First-principles data

Calculations on ZrNiCuZn [F-43m] with PET-OMat-S (machine-learned potential) yield a volume per atom of 14.6 Å³ per atom.

With MACE-MPA-0+D3(BJ) (machine-learned potential), we obtain for Cd2Hg4SeS5 [Cm] a volume per atom of 26.4 Å³ per atom.

Calculations on Ti6C3N2 [C2/m, No. 12] with GFN1-xTB (tight binding) yield a volume per atom of 10.4 Å³ per atom.

With PET-OMAD-S (machine-learned potential), we obtain for SrZnGa4 [P6/mmm, No. 191] a volume per atom of 20.0 Å³ per atom.

Calculations on ordered CdS0.5Se0.5 [P-4m2, No. 115] with Stillinger-Weber (force field) yield a volume per atom of 26.2 Å³ per atom.

With r2SCAN, we obtain for TaVNbRu [P4mm] a volume per atom of 15.7 Å³ per atom.

Calculations on AgAuIn2 [P-3m1] with r2SCAN yield a volume per atom of 22.6 Å³ per atom.

Calculations on La2GaTe [Cmcm, No. 63] with r2SCAN yield a volume per atom of 31.6 Å³ per atom.

Experimentally, PdBi2 (I4/mmm) has a volume of 24.46 Å³/atom (diffraction). With PBEsol, we obtain for PdBi2 [Cmce] a volume per atom of 25.0 Å³ per atom.

Calculations on ordered Mg0.2Zn0.8S0.6Te0.4 [Imm2, No. 44] with r2SCAN yield a volume per atom of 23.7 Å³ per atom.

In experiments on BaZnCO3F2 (P63/m), the volume is 12.56 Å³/atom (diffraction). Calculations on BaZnCO3F2 [P6_3/m, No. 176] with SevenNet-0 (machine-learned potential) yield a volume per atom of 13.3 Å³ per atom.

With LDA, we obtain for ordered AgIn0.5Al0.5TeSe [P1, No. 1] a volume per atom of 27.8 Å³ per atom.

With PBEsol, we obtain for ScMoSnN [P-6m2, No. 187] a volume per atom of 15.1 Å³ per atom.

Calculations on Hf4AsSnN2 [P-6m2] with r2SCAN yield a volume per atom of 16.0 Å³ per atom.

Calculations on Sr2CdO3 [P-3m1, No. 164] with LDA yield a volume per atom of 14.9 Å³ per atom.

Calculations on LiIrSe2 [R-3m] (-3% biaxial strain in the (11-20) plane) with PET-OMAD-S (machine-learned potential) yield a volume per atom of 17.2 Å³ per atom.

Calculations on GaAl4As2Bi3 [I-4m2, No. 119] with PET-OMAD-S (machine-learned potential) yield a volume per atom of 28.0 Å³ per atom.

In the lab, LaGa2 (P6/mmm) shows a volume of 23.71 Å³/atom (diffraction). Calculations on LaGa2 [P6/mmm, No. 191] with PET-OMat-S (machine-learned potential) yield a volume per atom of 24.1 Å³ per atom.

With r2SCAN+SOC, we obtain for ordered Ge0.5Si2.5C [Pmm2, No. 25] a volume per atom of 14.9 Å³ per atom.

In experiments on unstrained GaN (P63mc), the volume is 11.52 Å³/atom (diffraction). Calculations on cubic GaN (+0.75% axial strain in the [111] direction) with PBEsol yield a volume per atom of 11.4 Å³ per atom.

With r2SCAN, we obtain for Zr2AuCu [P4/mmm] a volume per atom of 18.6 Å³ per atom.

Calculations on TaRh2 [Cmcm, No. 63] with optPBE-vdW yield a volume per atom of 15.5 Å³ per atom.

Calculations on ordered MgS0.5Se0.5 [R-3m, No. 166] (under biaxial strain of -1% in the (0001) plane) with PBEsol yield a volume per atom of 18.5 Å³ per atom.

With r2SCAN0, we obtain for KAg2VO4 [I-42m, No. 121] a volume per atom of 15.3 Å³ per atom.

Calculations on Si3C2 [Cm, No. 8] (under biaxial strain of +0.8% in the (001) plane) with PBEsol yield a volume per atom of 11.8 Å³ per atom.

With PBEsol, we obtain for Mg6Ga2N [Fm-3m] a volume per atom of 17.5 Å³ per atom.

Calculations on ordered TaSi1.5Ge0.5C2 [I-4m2, No. 119] with MS-PBEl yield a volume per atom of 13.7 Å³ per atom.

With HSE06, we obtain for Sc3AgAl2 [P4/mmm] a volume per atom of 19.7 Å³ per atom.

With PET-OMat-S (machine-learned potential), we obtain for Mn2CoZn [P4mm, No. 99] a volume per atom of 11.9 Å³ per atom.

With PET-OMat-S (machine-learned potential), we obtain for MgZn2Se3 [Cmc2_1, No. 36] a volume per atom of 24.7 Å³ per atom.

With r2SCAN, we obtain for Ir5Al4Ge [P4/mmm] (+1% uniaxial strain along [110]) a volume per atom of 13.7 Å³ per atom.

In experiments on CdSe (P63mc), the volume is 28.05 Å³/atom (diffraction). Calculations on CdSe [Fm-3m] with SCAN yield a volume per atom of 22.8 Å³ per atom.